{"compound": "C4H4N8", "space_group": "P21/c", "method": "HSE06+D3", "theoretical band gap [eV]": 3.59}
{"compound": "BaSm2Se3", "space_group": "P-3m1", "method": "PBEsol+SOC", "theoretical band gap [eV]": 0.00}
{"compound": "CaMg2Ir", "space_group": "Cmcm", "method": "vdW-DF2", "theoretical band gap [eV]": 0.00}
{"compound": "TaMn2Ga", "space_group": "P4/mmm", "method": "r2SCAN+SOC", "theoretical band gap [eV]": 0.00}
{"compound": "PtCo2PdNi4", "space_group": "Pmmm", "system": "under uniaxial strain of +1% in the [100] direction, other dimensions fixed", "method": "MS-PBEl", "theoretical band gap [eV]": 0.00}
{"compound": "Mo2Ag3Co3", "space_group": "Amm2", "system": "+3% axial strain in the [010] direction", "method": "DFT (r2SCAN)", "theoretical band gap [eV]": 0.00}
{"compound": "C3H20N4S10", "space_group": "Fmm2", "system": "under an applied pressure of 0.5 GPa", "method": "HSE06+D3(BJ)", "theoretical band gap [eV]": 2.51}
{"compound": "CuOCl", "space_group": "Pna21", "method": "HSE06+D3(BJ)", "theoretical band gap [eV]": 0.38}
{"compound": "Sr2MgS3", "space_group": "P-3m1", "method": "hybrid DFT (HSE06)", "theoretical band gap [eV]": 3.44}
{"compound": "MgP4O8", "space_group": "P-1", "method": "DFT (r2SCAN)", "theoretical band gap [eV]": 0.96}
{"compound": "MnGa4", "space_group": "Im-3m", "system": "under +4.5% shear between [110] and [001]", "method": "HISS", "remark": "not the ground state", "theoretical band gap [eV]": 0.00, "measured": "unstrained MnGa4 (Im-3m): band gap = 0 eV (a metal, no gap)"}
{"compound": "hexagonal diamond elemental silicon", "space_group": "P63/mmc", "system": "(11-20) plane strained biaxially by -1.2%", "method": "hybrid DFT (HSE06)", "theoretical band gap [eV]": 0.72, "measured": "unstrained Si (4-layer polytype, P63/mmc): band gap = 1.2 eV (optical transmission)"}
{"compound": "Ge3Sn8C", "space_group": "P3m1", "method": "rMS-RPBEl", "theoretical band gap [eV]": 0.00}
{"compound": "SrYAuS3", "space_group": "Cmcm", "method": "DFT (r2SCAN)", "theoretical band gap [eV]": 2.04}
{"compound": "Ag2B2S3Se", "space_group": "C2", "system": "C2 ordering, 54% unlike pairs", "method": "hybrid DFT (HSE06)", "remark": "doubtful: a label or description may not fit the structure that was computed", "theoretical band gap [eV]": 2.77}
{"compound": "Pb3CdSeTe3", "space_group": "Cm", "system": "(001) plane strained biaxially by +3%", "method": "hybrid DFT (HSE06)", "theoretical band gap [eV]": 1.07}